| Crystal | Space group | Case | expt. | Functional | Remark | top zone-centre optical mode [cm⁻¹] |
|---|---|---|---|---|---|---|
| rock salt magnesium selenide | Fm-3m | uniaxial strain ∥ [001]: +1.2% | - | r2SCAN+D3(BJ) | without LO-TO splitting | 201 |
| ScZnGaAl | Pmmm | - | - | r²SCAN | without LO-TO splitting | 325 |
| VMn2Si | Fm-3m | at 7.5 gigapascals | - | GGA-PBEsol | without LO-TO splitting | 393 |
| BeZn3Te4 | I-42m | +1% (001) biaxial strain | - | r²SCAN | without LO-TO splitting | 420 |
| β-mercury sulfide | - | uniaxial strain ∥ [001]: -0.5% | HgS (F-43m): highest zone-centre phonon = 177 cm⁻¹ (film, optical spectra) | PET-MAD-S 1.6+D3(BJ) (machine-learned potential) | without LO-TO splitting | 159 |
| MoIr | P4/mmm | - | - | r²SCAN | without LO-TO splitting | 164 |
| SrIr3Ga2 | P6/mmm | - | - | GGA-PBEsol | without LO-TO splitting | 274 |
| Pb3BeN2O | P4/mmm | - | - | GGA-PBEsol | without LO-TO splitting | 1157 |
| Ta2CrTiMn2 | C2/m | using the Ta2CrMn2Co cell parameters | - | PET-OMat-S (machine-learned potential) | without LO-TO splitting | 466 |
| KRbMg3GeP4 | P2 | under uniaxial strain of +2.4% in the [001] direction, other dimensions fixed | - | r²SCAN | without LO-TO splitting | 379 |
| TaTi3C2N2 | I4/mmm | - | - | GGA-PBEsol | without LO-TO splitting | 681 |
| KLiSnS2 | C2/m | at 3 gigapascals | - | r²SCAN | without LO-TO splitting | 494 |
| HgHBr | P1 | - | - | PET-OMAD-S+D3(BJ) (machine-learned potential) | without LO-TO splitting | 4054 |
| WZ indium phosphide | - | uniaxial strain ∥ [11-20]: -1.6% | unstrained InP (zinc blende (B3), F-43m): highest zone-centre phonon = 306.9 cm⁻¹ (confocal micro-Raman) | r²SCAN | without LO-TO splitting | 334 |
| Ag2CuSbTe4 | I-42m | - | - | DFT-LDA | without LO-TO splitting | 188 |
| ZrTi2SSe5 | P3m1 | using the ZrSn2SSe5 cell parameters | - | r2SCAN+rVV10 | without LO-TO splitting | 308 |